DFT results

| compound | symmetry | measured | functional | volume [A^3/atom] |
|---|---|---|---|---|
| MnHf₃N | Cmcm | - | r2SCAN+rVV10 | 15.4 |
| Pb2CdSeTe2 | Imm2 | - | r²SCAN | 30.8 |
| RuMn₄Hf₅ | P4/mmm | - | MACE-MPA-0 (machine-learned potential) | 16.2 |
| La5Ga2 | Ibam | - | GGA-PBEsol | 28.6 |
| MgKSbBr₄Cl₂ | C2 | - | PET-OMat-S (machine-learned potential) | 34.5 |
| Ba₂CdAsBi | Cmc2₁ | - | HSE06 | 36.3 |
| HfBa₂O₄ | I4/mmm | - | MACE-MPA-0 (machine-learned potential) | 17.2 |
| cobalt aluminide | P2₁3 | - | GGA-PBEsol | 11.7 |
| BaPb3Se3S | I4/mmm | - | HSE06 | 30.5 |
| ordered Ba₀.₅Sr₀.₅Co₂P₄ | P4/mmm | - | GGA-PBEsol | 16.5 |
| La₃NPSb | P2₁/m | - | r²SCAN | 30.8 |
| BiSc₃S₆ | P2₁/m | - | PET-OMat-S (machine-learned potential) | 21.2 |
| SnBeLi₂ | F4̄3m | - | HSE06 | 14.7 |
| Lu₄Ba₃O₉ | R3 | volume = 16.24 Å³/atom (diffraction) | HSE06 | 16.3 |
| SnIn₃ | Pm3̄m | - | LDA | 25.1 |
| Pd₂HfP₂ | P3̄m1 | - | r2SCAN-L | 16.5 |
| AgMgO₂ | Cmmm | - | SevenNet-0 (machine-learned potential) | 12.5 |
| NbScHfB₆ | P6̄m2 | - | PET-MAD-S 1.6 (machine-learned potential) | 9.7 |
| ordered Mg₀.₂Hg₀.₈Se₀.₂Te₀.₈ | Imm2 | - | PET-MAD-S 1.6 (machine-learned potential) | 33.8 |
| ZnAgPS₄ | I4̄ | ZnAgPS4 (Pna21): volume = 20.59 Å³/atom (diffraction) | SevenNet-l3i5 (machine-learned potential) | 22.9 |
| GaBa₆Sb₂ | P6̄2m | - | PET-MAD-S 1.6 (machine-learned potential) | 42.1 |
| BaSbAsP | Cm | - | HSE06 | 29.6 |
| HfGa₂MgO₆ | R3 | - | MACE-MPA-0 (machine-learned potential) | 10.8 |
| ZnCaSr₄ | P4/mmm | - | r²SCAN | 44.6 |